Calculated properties

We ran r2SCAN on Mn$_{3}$Pd$_{2}$Au (P4/mmm) and found that its maximum spin moment within an atomic sphere is 4.15 μB.
When Cr$_{4}$Mn (I4/m) is calculated with r2SCAN, the maximum spin moment within an atomic sphere is 3.49 μB.
We ran r2SCAN on SrAg$_{2}$F$_{6}$ (P2$_{1}$/m) and found that its maximum spin moment within an atomic sphere is 0.52 μB.
When tetragonal spinel Cu$_{2}$GeO$_{4}$ is calculated with r2SCAN, the maximum spin moment within an atomic sphere is 0.67 μB and the energy of the lowest competing magnetic order relative to the lowest altermagnetic order is -20 meV per magnetic atom. Experiment gives it an ordered moment of 0.89 μB (for Cu, 2 K, neutron powder diffraction).